Calculated properties

According to PBE+D3, Mg2CdZnO4 in P4/mmm (-2% biaxial strain in the (110) plane) has a calculated band gap of 0.20 eV.
At the GGA-PBEsol level, Sr<sub>2</sub>MnFeO<sub>6</sub> in No. 123 (biaxially strained by +1.6% in the (100) plane, cell otherwise fixed) shows a net magnetic moment of 0.68 μB per atom.
According to r²SCAN, Mg<sub>4</sub>Ag<sub>3</sub>Au in No. 229 (remark: doubtful) has a density of states within about 0.2 eV of the Fermi level of 0.283 states/eV per atom.
At the MACE-MPA-0 (machine-learned potential) level, ordered In<sub>0.5</sub>Al<sub>0.5</sub>Sb in No. 115 shows a volume of 32.8 Å³ per atom.
According to GGA-PBEsol, Co<sub>2</sub>AgCu in No. 10 (biaxially strained by +2.25% in the (001) plane, cell otherwise fixed) has a net magnetic moment of 0.84 μB per atom.
According to GGA-PBE, Na<sub>3</sub>Cl<sub>2</sub>I in No. 164 (+1.6% (0001) biaxial strain) has an energy relative to the unstrained cell of 1.171 meV/atom and a mean in-plane stress, positive in tension of 0.570 GPa.
According to GFN1-xTB (tight binding), WMoS<sub>2</sub>Se<sub>2</sub> in No. 187 (external pressure of 2 GPa) has a volume of 17.6 Å³ per atom.
According to GGA-PBEsol, FePtPdNi in No. 160 (-2% (10-10) biaxial strain) has a volume of 12.8 Å³ per atom.
At the GGA-PBEsol level, Li<sub>3</sub>Bi in No. 194 shows a volume of 20.8 Å³ per atom.
According to r²SCAN, W in No. 229 has an elastic constant C44 of 152.1 GPa, a Poisson's ratio (Hill average) of 0.285, a longitudinal speed of sound in a polycrystal of 5.286 km/s, a transverse speed of sound in a polycrystal of 2.897 km/s and an elastic Debye temperature of 381.9 K. Experimentally, it has a C44 of 160.8 GPa (bcc, 298 K), a Poisson's ratio of 0.28 (bulk), a longitudinal speed of sound of 5410 m/s, or 5.41 km/s (polycrystal, drawn), a transverse speed of sound of 2870 m/s (bcc) and a Debye temperature of 400 K (compiled low-temperature limit).
At the GGA-PBEsol level, TiVSi<sub>4</sub> in No. 38 (-2.4% (010) biaxial strain) (remark: doubtful: the k-mesh, or the interpolation on it, may be too coarse) shows a density of states within about 0.2 eV of the Fermi level of 0.524 states/eV per atom.
According to GGA-PBEsol, double perovskite Ba<sub>2</sub>ScNbO<sub>6</sub> has a bulk modulus of 160 GPa.